DFT results

Formula  Symmetry  Case  Method  Result  experimental value
monoclinic zinc tungstate  -  +1% uniaxial deformation along [010]  HSE  volume 11 Å³ per atom  unstrained ZnWO4 (P2/c): volume 11.03 Å³/atom (diffraction)
CoRu4Mo  R3, rhombohedral  -  PET-OMat-S (machine-learned potential)  elastic stiffness constant C44 131.4 GPa; isotropic Poisson ratio (VRH) 0.282; longitudinal wave speed cL in a polycrystal 6.351 km/s; vt (polycrystal) 3.498 km/s; elastic Debye temperature θD 487.1 K  -
InLuZn  P-62m  on the lattice of MgLuZn  SevenNet-l3i5 (machine-learned potential)  lowest zone-centre optic mode frequency (negative when imaginary) 55.45 cm-1  -
NaKCs2OAt2  Immm, orthorhombic  -  HSE  bulk modulus B0 11 GPa  -